{"formula": "CaHgCd₂Se₄", "sg": "I4̄2m", "xc": "r2SCAN+rVV10", "compression modulus [GPa]": 48}
{"formula": "La₂NiTiO₆", "sg": "P2₁/m", "xc": "r2SCAN+U", "compression modulus [GPa]": 164}
{"formula": "Fe₇Ge₃", "sg": "C2/m", "xc": "r²SCAN", "compression modulus [GPa]": 142}
{"formula": "Rb₂Mg₂Te₃", "sg": "C2/c", "xc": "r2SCAN+rVV10", "compression modulus [GPa]": 22}
{"formula": "Ca4Ge4O11", "sg": "P1", "xc": "r2SCAN+rVV10", "compression modulus [GPa]": 120}
{"formula": "SrCu₄Si", "sg": "Cmmm", "xc": "r²SCAN", "compression modulus [GPa]": 97}
{"formula": "KSrVO₄", "sg": "P2₁2₁2₁", "xc": "r2SCAN+rVV10", "compression modulus [GPa]": 67}
{"formula": "ZnInCl₃", "sg": "P1", "xc": "r²SCAN", "compression modulus [GPa]": 9}
{"formula": "Ba₃O₂", "sg": "I4₁md", "xc": "r²SCAN", "compression modulus [GPa]": 19}
{"formula": "ceria (CeO₂)", "sg": "Fm3̄m", "lab value": "bulk modulus = 202 GPa (cubic fluorite, high-pressure powder XRD)", "xc": "r²SCAN", "compression modulus [GPa]": 192}
{"formula": "tetragonal LiMnO₂", "sg": "I4₁/amd", "xc": "r²SCAN", "compression modulus [GPa]": 113}
{"formula": "Y₃Au₃Sb₄", "sg": "I4̄3d", "xc": "r2SCAN+rVV10", "compression modulus [GPa]": 90}
{"formula": "Cs₂NaSbBr₆", "sg": "Fm3̄m", "xc": "r2SCAN+rVV10", "compression modulus [GPa]": 20}
{"formula": "MgZnS₂", "sg": "I4̄2d", "xc": "r2SCAN+rVV10", "compression modulus [GPa]": 70}
{"formula": "Tl₂GeO₃", "sg": "Cmc2₁", "xc": "r²SCAN", "compression modulus [GPa]": 19}
{"formula": "SnP₂Se₆", "sg": "R3", "xc": "r2SCAN+rVV10", "compression modulus [GPa]": 22}
{"formula": "Sb₃SeS₃", "sg": "P1̄", "xc": "r2SCAN+rVV10", "compression modulus [GPa]": 17}
{"formula": "SrMo₂O₄(AsO₄)₂", "sg": "P2₁/c", "xc": "r2SCAN+rVV10", "compression modulus [GPa]": 62}
{"formula": "orthorhombic K₃SbS₄", "xc": "r2SCAN+rVV10", "compression modulus [GPa]": 19}
{"formula": "Mg₇Pt₂Au₂", "sg": "I4/mmm", "xc": "r²SCAN", "compression modulus [GPa]": 81}
{"formula": "Ag2GeTe2Se", "sg": "Imm2", "xc": "r2SCAN+rVV10", "compression modulus [GPa]": 50}
{"formula": "Mg2SnSiN4", "sg": "I-42m", "xc": "r²SCAN", "compression modulus [GPa]": 165}
{"formula": "Bi₃TeS₂", "sg": "P3̄m1", "xc": "r2SCAN+D4", "compression modulus [GPa]": 32}
{"formula": "Al₃BC₃", "sg": "P6₃/mmc", "lab value": "Al3BC3 (phase not stated): bulk modulus = 123 GPa (ceramic)", "xc": "r2SCAN+rVV10", "compression modulus [GPa]": 161}